First-principles data

HSE06 predicts that rutile MgF2 (space group P42/mnm) has a calculated minimum direct energy gap of 9.47 eV. Experiment gives it a band gap of 12.4 eV (reflectance).
AMSET without the carriers' screening of phonons (r2SCAN's bands fitted to HSE06's, with spin-orbit coupling) predicts that chalcopyrite AgAlTe2 has an n-type Seebeck coefficient S (10¹⁹ cm⁻³, 900 K, AMSET) of -207 μV/K and a polar optical phonon scattering rate of electrons in the pure crystal at 900 K of 59.6 per ps.
Slack's formula on r2SCAN+rVV10's elastic constants gives As3Ga4Sb (space group #215) a phonon thermal conductivity at room temperature (Slack model) of 9.6 W/m·K.
r2SCAN predicts that Mg2N4SiSn (space group #121) has a B_0 of 164 GPa.